Task: estimate the r²SCAN+rVV10 result for LaAgO3 (R-3c).
Answer: Wulff shape elongation 1, Wulff shape flatness 1.159, percentage of total facet area from the dominant form in the equilibrium morphology 53 %, average surface energy of the equilibrium crystal shape 0.97 J m⁻², E_form (5 nm NP) -1.827 eV per atom and equilibrium crystal shape (ECS) sphericity Ψ 0.91

Q: What does r2SCAN give for La2Pt4In3 (C2/m)?
A: The ΔH_f is -0.89 eV per atom.

Q: What does HSE06+D3 give for a V_S^0 center in Ge1 S4 Sb2 (R-3m, #166)?
A: The vacancy-induced change in total magnetic moment is 0.00 μ_B.

Q: What does r2SCAN give for Li4 P4 Sr3 (Immm, #71)?
A: The total magnetic moment per atom is 0.00 μB/atom.

Task: estimate the r²SCAN+rVV10 result for Cd1 Mg1 Se4 Zn2 (I-4, #82).
Answer: ρ 4.90 g/cm^3, energy above the convex hull of competing phases 15 meV/atom and cohesive energy of the solid 3.11 eV per atom

Task: estimate the r2SCAN result for B3 C2 Pu2 (Cmmm, #65).
Answer: total magnetic moment per atom 0.00 μB/atom

Q: What does r2SCAN give for the (001) surface of CsNaCdS2 (I-4m2) (remark: may be polar)?
A: The γ_surf is 0.84 J m⁻².

Q: What does r2SCAN give for Ba3 O9 Ti2 Zr1 (P-3m1, #164)?
A: The B_0 is 174 GPa.

Q: What does r2SCAN give for Ag2 Ge1 Mn1 Te4(001) surface (I-42m, #121)?
A: The E_ads(H) from r2SCAN is 0.55 eV, the E_ads(N) from r2SCAN is 2.62 eV and the E_ads(H) − E_ads(N) (r2SCAN) is -2.07 eV.

Q: What does r²SCAN+rVV10 give for Mg3 Te4 Zn1(210) surface (P-43m, #215)?
A: The γ_surf is 0.57 J m⁻².

Task: estimate the r²SCAN+rVV10 result for MnGeI4 (C2/m).
Answer: theoretical band gap E_g of an isolated single layer 2.48 eV

Task: estimate the LDA result for C40 NbSi2 (P6222, #180).
Answer: ρ 5.83 g/cm^3, energy above the convex hull of competing phases -221 meV/atom and density of states at the Fermi level 0.38 per eV per atom
Experiment gives NbSi2 (P6222) a density of 5.66 g/cm³ (C40).

Task: estimate the HSE06 result for Ca1 Ga2 Se4 (Fddd, #70).
Answer: V/N 25.6 Å3/atom
Experiment gives it a volume of 25.00 Å³/atom (diffraction).

Q: What does DD-RSH-CAM with spin-orbit coupling give for B1 F8 Sb1 (P21/c, #14)?
A: The theoretical smallest vertical gap relative to the band gap E_g, both from DD-RSH-CAM is 0.00 eV.

Task: estimate the r2SCAN result for Ca2 O7 Sr1 Ti2(110) surface (I4/mmm, #139).
Answer: ionisation energy 6.12 eV

Task: estimate the DD-r²SCANH with spin-orbit coupling result for As1 Se2 (C2, #5).
Answer: theoretical band gap 1.83 eV

Task: estimate the r2SCAN result for Al5 Se8 (F-43m, #216).
Answer: B_0 58 GPa

Q: What does r2SCAN give for the (100) surface of Fe5Ni6Ge (Immm)?
A: The γ_surf is 2.28 J m⁻².

Q: What does HSE06 give for rock-salt PbSe (Fm-3m, #225)?
A: The V/N is 29.4 Å3/atom.
As measured, it has a volume of 28.71 Å³/atom (diffraction).

Task: estimate the r2SCAN result for Ca3Pd4P4 (Immm).
Answer: ΔH_f -0.98 eV per atom

Q: What does the study of doping limits (r²SCAN+rVV10, against HSE06's band edges) give for Ag2 Ge1 Te4 Zn1 (I-4, #82)?
A: The n-type doping limit below the conduction band minimum is 0.44 eV, the p-type Fermi level limit above E_v is -0.07 eV and the lower of the n-type and p-type doping limits is -0.07 eV.

Q: What does r2SCAN give for B3 Pt4 (C2/c, #15)?
A: The total magnetic moment per atom is 0.00 μB/atom.

Q: What does r²SCAN+rVV10 give for Cu1 La3 Pt2 (Pnma, #62) (remark: the magnetic order is undecided)?
A: The total magnetic moment per atom is 0.04 μB/atom.

Task: estimate the r2SCAN result for W31In (Fm-3m).
Answer: shear modulus 153 GPa and Young's modulus of elasticity 394 GPa

Q: What does r²SCAN+rVV10, against HSE06's band edges give for Si on Bi's site in BiInS3 (P21/m)?
A: The E_C − E_D is 0.29 eV, the acceptor level above the VBM is 1.68 eV and the deepest defect transition level, from the nearer of the VBM and CBM is 0.29 eV.

Task: estimate the r2SCAN result for In2 Te8 Zn5 (I-4m2, #119).
Answer: ΔH_f -0.53 eV per atom

Q: What does r2SCAN give for Cu2 Ti1 (Cmcm, #63)?
A: The B_0 is 150 GPa.

Task: estimate the r2SCAN result for MAX-phase Cr2GaN.
Answer: V/N 11.6 Å3/atom

Task: estimate the r²SCAN, from the Fermi surface result for Ca1 Rh1 (Cmcm, #63).
Answer: ⟨ħω_p⟩ 4.11 eV

Q: What does PBEsol give for NdAuIn (P-62m) (remark: 4f moments left out)?
A: The total magnetic moment per atom is 0.00 μB/atom.

Q: What does HSE06 give for Gd7 Ni8 O16 Sb1 (C2/m, #12)?
A: The ρ is 6.28 g/cm^3 and the energy above the convex hull of competing phases is 220 meV/atom.

Q: What does B3LYP give for Ge1 Sr2 (Fm-3m, #225) (no spin)?
A: The V/N is 38.4 Å3/atom.
As measured, Ge1 Sr2 (Pnma) has a volume of 33.67 Å³/atom (diffraction).